## Ga₂AlP₂Sb (space group P3m1)
DFT (LDA) results
volume: 22.6 Å³/atom

## LaAlSi (space group I4₁md), (001) plane strained biaxially by +1%
DFT-r2SCAN results
volume: 23.3 Å³/atom

## Pb₃MgS₄ (space group R3̄m)
PET-MAD-S 1.6 (machine-learned potential) results
remark: without LO-TO splitting
top optical phonon: 302 cm-1

## Ba2LaTi3O8 (space group P4/mmm)
rSCAN results
density of states within about 0.4 eV of the Fermi level: 0.331 states/eV per atom

## Ta₂Co (space group I4/mcm)
DFT-PBEsol results
density of states within about 0.2 eV of the Fermi level: 0.822 states/eV per atom
Drude plasma energy (mean over directions): 3.744 eV
Drude plasma energy (in the basal plane): 3.772 eV
Drude plasma energy (along c): 3.688 eV
resistivity times mean free path, ρλ (mean over directions): 12.38 10⁻¹⁶ Ω m²
resistivity times mean free path, ρλ (in the basal plane): 12.40 10⁻¹⁶ Ω m²

## AgCu₂Sn (space group F4̄3m), at 8 gigapascals
PET-OMat-S (machine-learned potential) results
volume: 15.3 Å³/atom

## HfPt₂SeTe₅ (space group P3m1)
PBE+D3(BJ) results
lattice constant a: 3.971 Å
lattice constant c: 16.71 Å
density: 9.352 g/cm³
mean distance to the nearest neighbour: 2.711 Å

## barium titanate (BaTiO₃) (space group I4/m), (001) plane strained biaxially by +2%
PET-OMat-S (machine-learned potential) results
volume: 16.3 Å³/atom
measured: unstrained BaTiO3 (R3m): volume = 12.85 Å³/atom (diffraction)

## FeCoB (space group Fmmm), +1.6% biaxial strain in (100), no Poisson relaxation
DFT-PBEsol results
mean distance to the nearest neighbour: 2.123 Å
shortest distance from Co to its first shell of neighbours: 2.135 Å
longest distance from Co to its first shell of neighbours: 2.699 Å

## CdHgZn₂Te₄ (space group R3m)
vdW-DF-C09 results
mean electron mass: 0.04 m_e

## Sn₂C₃Si₃ (space group Cm)
PET-OMat-S (machine-learned potential) results
bulk modulus: 117 GPa

## Ba₂ZrPbO₆ (space group I4/m), (001) plane strained biaxially by +1.6%
DFT (LDA) results
volume: 15.0 Å³/atom